DFT results

monoclinic YHf<sub>2</sub>NbO<sub>8</sub> (Cm) was studied in DFT-r2SCAN, where its volume equals 12 Å³ per atom.
B2 Cu1 P1 S2 (I-4m2, tetragonal) was studied in DFT-PBE, where its volume equals 14 Å³ per atom.
tetragonal Pt<sub>3</sub>Sn (I4/mmm) was studied in DFT-PBE, where its volume equals 17 Å³ per atom. Experiment gives Pt3Sn (Pm-3m) a volume of 16.00 Å³/atom (diffraction).
Within DFT-r2SCAN, rocksalt YTe is found to have a volume of 29 Å³ per atom. Experiment gives it a volume of 28.57 Å³/atom (diffraction).
Within DFT-r2SCAN, orthorhombic NaCrP<sub>2</sub>S<sub>6</sub> (Fdd2) is found to have a volume of 24 Å³ per atom.
Within DFT-r2SCAN, orthorhombic MoCoB (Pnma) is found to have a volume of 10 Å³ per atom. In experiments on it, the volume is 10.26 Å³/atom (diffraction).
rhombohedral Fe<sub>3</sub>VO<sub>6</sub> (R3) was studied in DFT-r2SCAN, where its volume equals 10 Å³ per atom.
Within DFT-r2SCAN, monoclinic Ba<sub>2</sub>Pt<sub>2</sub>In (C2/c) is found to have a volume of 28 Å³ per atom.
Within r2SCAN+rVV10, orthorhombic LiIrS<sub>2</sub> (Pnma) is found to have a volume of 15 Å³ per atom.
Within r2SCAN+rVV10, rhombohedral TlScO<sub>2</sub> (R-3m) (nonmagnetic calculation) is found to have a volume of 14 Å³ per atom.
Within DFT-PBE, tetragonal BaLu<sub>2</sub>F<sub>8</sub> (I-4m2) is found to have a volume of 17 Å³ per atom.
tetragonal NaAlCrF<sub>6</sub> (P-42<sub>1</sub>m) was studied in r2SCAN+U, where its volume equals 12 Å³ per atom.